ordered Cu₂Se₀.₃₇₅S₀.₆₂₅ in P1 was studied in DFT-r2SCAN, where its volume equals 17 Å³/atom.
Within r2SCAN+rVV10, ZnMgSr₃As₂Se₂ in R3m is found to have a volume of 26 Å³/atom.
MgPd3TlSb in P3m1 was studied in r2SCAN+rVV10, where its volume equals 18 Å³/atom.
CdZn3O4 in Cm was studied in r2SCAN+rVV10, where its volume equals 13 Å³/atom.
Ta₄B₂C₃ in P6̄m2 was studied in DFT-r2SCAN, where its volume equals 11 Å³/atom.
Within DFT-r2SCAN, ZrTaN (zirconium tantalum nitride) in P3m1 is found to have a volume of 15 Å³/atom.
Experimentally, CeCuSi (P63/mmc) has a volume of 20.44 Å³/atom (diffraction). Within DFT-r2SCAN, CeCuSi (cerium copper silicide) in P6₃/mmc is found to have a volume of 20 Å³/atom.
Within r2SCAN+rVV10, KIn₅Sb₅ (potassium indium antimonide) in R3̄m is found to have a volume of 37 Å³/atom.
In experiments on TeO2 (P212121), the volume is 15.23 Å³/atom (diffraction). γ-tellurium(IV) oxide was studied in DFT-r2SCAN, where its volume equals 16 Å³/atom.
Within r2SCAN+rVV10, RaBaO₄ in P2₁/m is found to have a volume of 17 Å³/atom.
Ca5Ag12ZnTe12 in P-31m was studied in HSEsol, where its volume equals 26 Å³/atom.
RuReTiSc₂BaGe in P4/nmm was studied in DFT-r2SCAN, where its volume equals 21 Å³/atom.
Within DFT-r2SCAN, ordered ZnSe₀.₂S₀.₈ in I4̄m2 is found to have a volume of 20 Å³/atom.
When SnHPO3 (Cc) is measured, the volume is 14.62 Å³/atom (295 K, diffraction). SnHPO₃ (stannous phosphite) in R3 was studied in DFT-r2SCAN, where its volume equals 17 Å³/atom.
MoOsB2 in P-6m2 was studied in DFT-r2SCAN, where its volume equals 11 Å³/atom.
PbPtCl4 in Cmc21 was studied in DFT-HSE06, where its volume equals 30 Å³/atom.
Within r2SCAN+rVV10, Rb₃HTe in Pm3̄m is found to have a volume of 34 Å³/atom.
As measured, CaSnO3 (R-3) has a volume of 13.29 Å³/atom (diffraction). Within DFT-HSE06, CaSnO3 in R-3 is found to have a volume of 13 Å³/atom.
OsW7Sb16O48 in P1 was studied in r2SCANh, where its volume equals 14 Å³/atom.
In the lab, Sb2Te2Se (R-3m) shows a volume of 30.32 Å³/atom (302 K, diffraction). Within DFT-r2SCAN, tetradymite-type Sb₂Te₂Se is found to have a volume of 32 Å³/atom.
VRhGa2 in P4/nmm was studied in DFT-r2SCAN, where its volume equals 14 Å³/atom.
MgTlLiNaSbSe₄ in R3m was studied in DFT-r2SCAN, where its volume equals 26 Å³/atom.
Within DFT-r2SCAN, Mg₃In₂₈CrN₃₂ (magnesium indium chromium nitride) in P1 is found to have a volume of 15 Å³/atom.
Within r2SCAN+rVV10, KNb3Cl8 in P3m1 is found to have a volume of 26 Å³/atom.